DFT results

## Y2Pt2Te (P-6m2, #187)
DFT-PBEsol results
V/N: 24.9 Å³ per atom

## ordered Sc0.5In0.5N (R-3m, #166), (0001) biaxial strain, ε = -0.75%
DFT-r2SCAN results
V/N: 11.9 Å³ per atom

## CdPb2HgS3Se (Pm, #6)
DFT-r2SCAN results
V/N: 30.6 Å³ per atom

## Cs2Na3AgF6 (C2, #5)
DFT-PBEsol results
V/N: 17.6 Å³ per atom

## Ca3Mg2Cu2As4 (P-3m1, #164)
DFT-r2SCAN results
V/N: 21.3 Å³ per atom

## MgCd2C3N6 (C2/m, #12)
DFT (LDA) results
V/N: 11.9 Å³ per atom

## K2AlInO4 (P2/m, #10)
DFT-PBEsol results
V/N: 12.8 Å³ per atom

## ordered MoS1.5Te0.5 (P3m1, #156)
rVV10 results
V/N: 20.2 Å³ per atom

## BaMg2O3 (Immm, #71), (010) biaxial strain, ε = -0.75%
DFT-r2SCAN results
V/N: 13.0 Å³ per atom

## quaternary Heusler MnCoNiSn, (001) biaxial strain, ε = -0.5%
DFT-HSE06 results
V/N: 14.0 Å³ per atom

## ordered Hf0.75Ti0.25P (P3m1, #156)
r2SCAN+rVV10 results
V/N: 17.2 Å³ per atom

## ScInGa2N4 (P2/m)
DFT-r2SCAN results
V/N: 10.7 Å³ per atom

## AuTe2S (Cm, #8)
PET-MAD-S 1.6 (machine-learned potential) results
V/N: 26.7 Å³ per atom

## AlNbO4 (aluminum orthoniobate) (F-43m, #216)
DFT-r2SCAN results
V/N: 23.6 Å³ per atom

## CdCuTeF (P4/nmm, #129)
DFT-PBEsol results
V/N: 17.7 Å³ per atom

## V3Si (trivanadium silicide) (P4/mmm, #123)
DFT-PBEsol results
V/N: 12.8 Å³ per atom
experimental value: V3Si (Pm-3n): volume = 13.15 Å³/atom (diffraction)

## Ag2Sc2S3Se (C2, #5), (001) biaxial strain, ε = +1%
PET-OMAD-S (machine-learned potential) results
V/N: 24.1 Å³ per atom

## GaAlNP (P3m1)
SCAN+rVV10 results
V/N: 15.4 Å³ per atom

## RbScGeCl6 (P312, #149)
r2SCAN+D3(BJ) results
V/N: 30.6 Å³ per atom

## Al5P2As2Sb (R3m, #160)
optB88-vdW results
V/N: 23.6 Å³ per atom

## Pt5Au (P4/mmm, #123), at 10 GPa
PET-OMAD-S (machine-learned potential) results
V/N: 14.7 Å³ per atom

## Cd2AgAu5 (I4/mmm, #139)
DFT-PBEsol results
V/N: 17.4 Å³ per atom

## CaBiSe3 (C2/m, #12)
DFT (LDA) results
V/N: 29.6 Å³ per atom

## BaSrCaSeO6 (F-43m, #216)
DFT-HSE06 results
V/N: 13.3 Å³ per atom

## Y2ScCu3 (P4/mmm)
PET-OMAD-S (machine-learned potential) results
V/N: 18.8 Å³ per atom

## Au6MgAl (Fm-3m, #225)
DFT-PBEsol results
V/N: 16.7 Å³ per atom

## PdSnS4 (C2/m)
r2SCAN+D3(BJ) results
V/N: 20.5 Å³ per atom

## Cd4TaNbN6 (C2, #5)
HISS results
V/N: 14.5 Å³ per atom

## rocksalt zinc monosulfide (Fm-3m, #225)
DFT (LDA) results
V/N: 15.4 Å³ per atom
experimental value: ZnS (10-layer polytype, P63mc): volume = 19.76 Å³/atom (diffraction)

## NaLi2P (R3m, #160)
PET-OMat-S (machine-learned potential) results
V/N: 19.6 Å³ per atom

## Hf2S2SeTe (P3m1, #156)
r2SCAN+D3(BJ) results
V/N: 25.0 Å³ per atom

## LaTi2Ir2 (Fmmm, #69)
DFT-HSE06 results
V/N: 19.9 Å³ per atom